Simulation summary

According to LAK, CaCu5-type lanthanum pentanickel has a spin moment of Ni of 0.70 μB.

According to HSE06, corrected for spin-orbit coupling, ferberite (iron tungstate) [P2/c, No. 13] has a formation energy of -2.0 eV/atom. In experiments on it, the formation enthalpy is -276 kcal/mol (298 K).

According to DD-r²SCANH with spin-orbit coupling, monoclinic TlGaSe2 [C2/c] (on the r2SCAN+rVV10 structure) has a calculated least direct gap of 2.00 eV.

According to revPBE+D3, zircon-type terbium phosphate (remark: without LO-TO splitting) has a highest zone-center phonon of 1025 cm-1. When it is measured, the highest zone-centre phonon is 1049 cm⁻¹ (zircon, single crystal, 298 K, highest Raman-active mode, B1g internal; 11 of 12 expected Raman modes observed, polarized Raman).

At the LAK level, copper iron sulfide [I$\bar{4}$2d, No. 122] shows a calculated band gap of 0.7 eV. Measurements on it find a band gap of 0.53 eV (chalcopyrite, 298 K).

According to rVV10, α-tungsten monoboride [I4$_1$/amd, No. 141] has a volume of 11 Å³/atom. As measured, it has a volume of 10.27 Å³/atom (diffraction).

According to HSEsol, beryllium [P6$_3$/mmc, No. 194] (remark: without LO-TO splitting) has a highest zone-center phonon of 717 cm-1.

At the B3LYP level, KV$_2$O$_4$(IO$_3$)$_3$ [Ima2, No. 46] shows a lattice constant a of 13.809 Å, a lattice constant b of 10.846 Å and a lattice constant c of 8.412 Å. Measurements on KV2O4(IO3)3 (Ima2) find a = 14.136, b = 10.201, c = 8.064 Å (293 K, diffraction, on the paper's own axes).